{"compound": "Ce3Al", "space_group": "P63/mmc", "method": "PBE", "volume per atom [Å3/atom]": 25.8, "experiment": "volume 29.27 Å³/atom (diffraction)"}
{"compound": "SnMoCl4", "space_group": "#10", "method": "LDA", "remark": "doubtful: it includes the strain energy of another functional's geometry", "heat of formation [eV/atom]": -0.83}
{"compound": "ZrTiSi4", "space_group": "#22", "system": "+0.8% [010] uniaxial strain", "method": "PBE", "D(E) averaged from about 0.2 eV below to about 0.2 eV above EF [states/eV per atom]": 0.359, "energy relative to the unstrained structure [meV/atom]": 0.683, "σ_uniaxial (tensile > 0) [GPa]": 2.076}
{"compound": "GeSi3C6", "space_group": "#8", "system": "+1% isotropic strain within the (001) plane", "method": "PBE", "lattice parameter a [Å]": 17.07, "unit-cell edge length b [Å]": 2.849, "cell length c [Å]": 4.252, "crystallographic density Dx [g cm⁻³]": 3.795, "average nearest-neighbour interatomic distance [Å]": 1.728, "shortest Ge nearest-neighbour distance [Å]": 2.239}